tetragonal barium disulfide (I4/mcm), biaxial ε∥ = +1%, (001) plane; GGA-PBEsol; volume: 27 Å³/atom; vs experiment: unstrained BaS2 (C2/c): volume = 29.04 Å³/atom (diffraction)